{"formula": "PtAgCu₂", "sg": "P2/m, #10", "xc": "PET-OMat-S (machine-learned potential)", "lowest q = 0 optical phonon frequency ν_opt (minus sign if imaginary) [1/cm]": 56.64}
{"formula": "GeO₂", "sg": "I-42d, #122", "xc": "SCAN+rVV10", "volume per atom [Å3/atom]": 15.4, "measured": "GeO2 (P42/mnm): volume = 9.21 Å³/atom (diffraction)"}
{"formula": "NbPdAl", "sg": "I4mm", "xc": "AM05", "ΔEf [eV atom⁻¹]": -0.58}
{"formula": "RbSrBi", "sg": "P4/nmm, #129", "xc": "DFT-PBEsol", "bulk modulus B0 [GPa]": 15}
{"formula": "K₂CdGeS₄", "sg": "C2, #5", "xc": "hybrid DFT (HSE06)", "remark": "without LO-TO splitting", "maximum zone-center phonon frequency (no LO-TO splitting) [1/cm]": 392}
{"formula": "TiPtCuAl", "sg": "F-43m", "xc": "MACE-MPA-0 (machine-learned potential)", "remark": "without LO-TO splitting", "maximum zone-center phonon frequency (no LO-TO splitting) [1/cm]": 267}
{"formula": "CdAc2O4", "sg": "I4/mmm", "xc": "DD-RSH-CAM", "theoretical bandgap [eV]": 3.10}
{"formula": "Heusler MnRh₂Al", "xc": "DFT (LDA)", "magnetic moment [μ_B/atom]": 1.01}
{"formula": "La3RuZn2", "sg": "P4/mmm", "case": "-2.4% biaxial strain in the (001) plane, other dimensions held", "xc": "hybrid DFT (HSE06)", "lowest q = 0 optical phonon frequency ν_opt (minus sign if imaginary) [1/cm]": 55.38}
{"formula": "CuAu-ordered InCuS₂", "sg": "P-4m2, #115", "xc": "CAM-B3LYP+SOC", "theoretical bandgap [eV]": 3.90, "measured": "InCuS2 (I-42d): band gap = 1.5 eV (optical absorption and thermoreflectance)"}
{"formula": "SnSi₃CGe₃", "sg": "Pmm2, #25", "xc": "GFN1-xTB (tight binding)", "bulk modulus B0 [GPa]": 88}
{"formula": "YV₂Al₄", "sg": "I4/mmm, #139", "xc": "LDA (VWN)", "average DOS within approximately ±0.2 eV of the Fermi level [states/eV per atom]": 0.621}
{"formula": "ZrVS4", "sg": "Cm", "xc": "rVV10", "bulk modulus B0 [GPa]": 48}
{"formula": "Rb5CuO2Te", "sg": "P4/mmm", "xc": "hybrid DFT (HSE06)", "ΔEf [eV atom⁻¹]": -1.06}
{"formula": "Ti3SnC", "sg": "Pm-3m", "xc": "PET-OMat-S (machine-learned potential)", "Voigt–Reuss–Hill shear modulus [GPa]": 45.16, "aggregate Young's modulus Y (VRH) [GPa]": 122.7, "elastic stiffness constant C11 [GPa]": 199.8, "elastic stiffness constant C12 [GPa]": 117.2, "elastic stiffness constant C44 [GPa]": 47.93, "polycrystalline Poisson's ratio ν (Hill average)": 0.359}
{"formula": "Ti₄Ta₄Se₃S", "sg": "I4mm, #107", "xc": "r2SCAN+D3(BJ)", "lowest q = 0 optical phonon frequency ν_opt (minus sign if imaginary) [1/cm]": 76.53}